Computed values

At the r2SCAN+D3(BJ) level, S (No. 2) (at 1 GPa) shows a computed smallest direct gap of 2.408 eV.

According to hybrid DFT (HSE06), Cd5OTe4 (No. 119) (-3.6% uniaxial strain along [001]) has a computed smallest direct gap of 1.425 eV.

At the DD-r2SCANH level, La3NbO7 (Pnma) shows a computed smallest direct gap of 5.003 eV.

At the SCAN level, Zn2Mg4S3Te3 (No. 156) (at 3 GPa) shows a computed smallest direct gap of 2.035 eV.

According to r2SCAN+D3(BJ), C14H10N4O4 (P-1) has a computed smallest direct gap of 2.905 eV.

At the HSE06+D3 level, C6F4I2 (No. 14) (at 2 GPa) shows a computed smallest direct gap of 4.029 eV.

At the hybrid DFT (HSE06) level, Zn2Cd3Te5 (No. 8) (-1.6% biaxial strain in the (100) plane) (remark: doubtful: the k-mesh, or the interpolation on it, may be too coarse) shows a computed smallest direct gap of 1.725 eV. In experiments on Zn0.40Cd0.60Te (alloy, F-43m), the band gap is 1.84 eV (film, 4.5 K, exciton photoluminescence plus binding energy).

According to HSEsol, PbSnBeSe3 (I4mm) (remark: doubtful: the gap is so narrow that the bands may be crossed or inverted) has a computed smallest direct gap of 0.807 eV.

At the DFT (PBEsol) level, NbLaSr2O6 (No. 12) shows a computed smallest direct gap of 3.383 eV.

At the HSE06+D3(BJ) level, CaSbS3 (R-3) shows a computed smallest direct gap of 2.636 eV.

At the HSE06+D3(BJ) level, Tl4Ga3InSe8 (No. 156) (+1% biaxial strain in the (0001) plane, other dimensions held) shows a computed smallest direct gap of 0.366 eV.

According to HSE06+D3, C4Cl4S3 (No. 2) has a computed smallest direct gap of 3.333 eV.